DFT results

| Crystal | Symmetry | Theory | Remark | Result | lab value |
|---|---|---|---|---|---|
| VNb2W3 | #123 | HSE06 | - | bulk modulus K 252 GPa | - |
| KMgCuS2 | #13 | PBEsol | - | heat of formation -1.01 eV atom⁻¹ | - |
| MgHgZn2S4 | #156 | AM05 | - | electron band mass 0.16 m0 | - |
| Ta2NbCN2 | #6 | PBEsol | - | cell volume per atom 11.5 Å^3/atom | - |
| RbMgTlF4 | #107 | PBEsol | - | static dielectric constant κ 15.6 | - |
| Ba6In2ON | #225 | HSE06 | - | bulk modulus K 33 GPa | - |
| Hg3ZnSe2Te2 | Pmm2 | SOGGA | - | heat of formation -0.21 eV atom⁻¹ | - |
| Ti2SiN | R3m | HSE06 | doubtful: it includes the strain energy of another functional's geometry | heat of formation -1.27 eV atom⁻¹ | - |
| TaNb3S8 | #12 | GFN1-xTB (tight binding) | - | bulk modulus K 80 GPa | - |
| ScAlO3 | #161 | PET-OMAD-S (machine-learned potential) | - | cell volume per atom 9.7 Å^3/atom | ScAlO3 (Pnma): volume = 9.30 Å³/atom (293 K, diffraction) |
| Ca3AsBr3 | Pm-3m | r2SCAN | - | softest optical mode frequency at q = 0 (negative if unstable) 45.38 1/cm; lattice thermal conductivity (κ_xx + κ_yy + κ_zz)/3 at 300 K 2.840 W/mK; Tr(κ_L)/3 at 300 K with zero isotopic mass variance 2.869 W/mK | - |
| YAl2 | #191 | RPA@r2SCAN | doubtful: it includes the strain energy of another functional's geometry | heat of formation -0.59 eV atom⁻¹ | YAl2 (Fd-3m): formation enthalpy = -160.4 kJ/mol (Calvet calorimetry) |